First-principles data

| Compound | Symmetry | System | Functional | Remark | Result | experimental value |
|---|---|---|---|---|---|---|
| CrGa₄ | Im3̄m, no. 229 | - | PBE | - | density of states within about 0.4 eV of the Fermi level 0.138 states/eV per atom | - |
| SnNCl | P3m1 | -1% uniaxial strain along [1-100] | GLLB-SC | - | computed band gap 2.27 eV | - |
| Na2TaNbO6 | P4/m | +3% biaxial strain in the (001) plane | PBE | - | lattice constant a 5.709 Å; lattice constant c 3.955 Å; density 5.357 g/cm³; mean distance to the nearest neighbour 2.143 Å; shortest distance from Na to its first shell of neighbours 2.714 Å; longest distance from Na to its first shell of neighbours 2.942 Å | - |
| SnCP₂H₅I₃ | Amm2, no. 38 | - | LAK | - | hole mass (harmonic mean over directions) 0.787 m_e | - |
| CuInSSe | Pmm2, no. 25 | - | HSE03 | - | computed band gap 0.73 eV | CuInSSe (alloy, I-42d): band gap 1.2 eV |
| BaCaOS | R3m, no. 160 | - | SevenNet-l3i5+D3(BJ) (machine-learned potential) | doubtful: the cell is unstable against strain in DFT | elastic constant C11 67.77 GPa; elastic constant C12 61.06 GPa; elastic constant C13 39.62 GPa; elastic constant C33 109.4 GPa; elastic constant C44 34.41 GPa | - |
| Li2TaO2 | P-3m1 | - | PBEsol | - | computed band gap 0.00 eV | - |
| K₂CuSb | Cmcm, no. 63 | +2% biaxial strain in the (001) plane | r2SCAN | - | volume 33.2 Å³ per atom | - |
| CrMn₃O₈ | P6₃mc, no. 186 | - | PBE+U | - | volume 10.7 Å³ per atom | - |
| body-centered cubic Na | - | - | optB86b-vdW | - | computed band gap 0.00 eV | band gap 0 eV (bcc, a metal, no gap) |
| CoAl3 | R-3m | - | EAM (force field) | doubtful: it relaxed to a cell whose proportions differ from the given one's by over 8% | shear modulus (Hill average) 38.98 GPa; Young's modulus (Hill average) 101.6 GPa; elastic constant C11 155.1 GPa; elastic constant C12 67.41 GPa; elastic constant C13 53.94 GPa; elastic constant C33 120.8 GPa | - |
| ScSi₂NbO₈ | I4̄m2, no. 119 | +1.2% biaxial strain in the (001) plane | PBE | - | strain normal to the (001) plane -0.727 % | - |
| high quartz (SiO₂) | - | +1.5% uniaxial strain along [1-100] | PBEsol | - | energy relative to the unstrained cell 1.114 meV/atom; uniaxial stress, positive in tension 1.812 GPa | - |
| KLiMn₃O₇ | Fmmm, no. 69 | - | PBE+U | - | largest spin moment on one atom 3.180 μB | - |
| WS₂ | - | two-dimensional (2D) nanosheet, -0.8% biaxial strain in its plane | PET-OMat-S (machine-learned potential) | - | lowest optical phonon at the zone centre (negative if imaginary) 287.7 cm⁻¹ | - |
| Al3PAs2 | P3m1 | - | PBEsol | - | mean electron effective mass 0.32 electron masses | - |
| MoFe | Cmme, no. 67 | +2% uniaxial strain along [100] | r2SCAN | - | net magnetic moment 1.26 μB per atom | - |
| PdAu | Fd-3m | - | EAM (force field) | - | volume 15.8 Å³ per atom | - |
| Sb₂Te₂Se | - | two-dimensional (2D) nanosheet | HSE06@PBE | - | computed band gap 1.32 eV | - |
| Li₂ZrTeO₆ | R3, no. 146 | +0.8% biaxial strain in the (0001) plane | LDA+SOC | - | computed smallest direct gap 3.519 eV | - |
| CoAu2CuSn4 | P2/m | -0.75% uniaxial strain along [001] | r2SCAN | - | density of states within about 0.2 eV of the Fermi level 0.469 states/eV per atom; energy relative to the unstrained cell 0.357 meV/atom; uniaxial stress, positive in tension -0.780 GPa | - |
| SbGa2P3 | Imm2 | at 8 GPa | TPSS | - | density of states within about 0.2 eV of the Fermi level 0.351 states/eV per atom | - |
| ordered W₀.₈Mo₀.₂ | C2/m, no. 12 | +2.4% biaxial strain in the (100) plane | PBE | - | density of states within about 0.2 eV of the Fermi level 0.497 states/eV per atom; energy relative to the unstrained cell 28.93 meV/atom; mean in-plane stress, positive in tension 11.60 GPa | - |
| Cu₃In₂AlO₆ | C2/m, no. 12 | +3% uniaxial strain along [001] | PBE | - | mean electron effective mass 0.50 electron masses | - |